Simulation summary

Formula  Symmetry  System  experiment  Functional  Remark  Result
orthorhombic Cl  Cmce  at a pressure of 6 GPa  Cl (Cmce) at ambient pressure: volume = 27.53 Å³/atom (22 K, diffraction)  vdW-DF-cx  -  average volume per atom 20 Å³ per atom
rhombohedral Co3Ni2  R-3m  -  Co0.6Ni0.4 (alloy, Fm-3m): saturation moment per atom = 1.33 μB  LDA  -  magnetic moment per atom 1.2 μB per atom
CoSn4  P4/nbm  +0.5% biaxial strain in the (001) plane  -  PET-MAD-S 1.6 (machine-learned potential)  -  average volume per atom 23 Å³ per atom
monoclinic Ge2H12B2N2  P2_1/c  -  -  GW (G0W0@r2SCAN)  -  calculated E_g (direct) 6.584 eV
Sc3S2  R-3m  -3% biaxial strain in the (10-10) plane  -  MGGAC  doubtful: the average over energy may be far from the value at the Fermi level itself, and can even change the other way  average DOS within approximately ±0.2 eV of the Fermi level 0.759 states/eV per atom
orthorhombic SrSn3Ti4O12  Amm2  at a pressure of 16 GPa  -  MVS  -  hole effective mass (harmonic mean over directions) 0.536 m_0
trigonal CdHg3Zn4S8  P3m1  -  -  SevenNet-0 (machine-learned potential)  -  average volume per atom 23 Å³ per atom
tetragonal Fe7Sn  I4/mmm  uniaxially strained by -3% along [001]  -  PET-OMat-S (machine-learned potential)  -  elastic strain energy 2.353 meV per atom; longitudinal stress in uniaxial tension (+) or compression (−) -2.078 GPa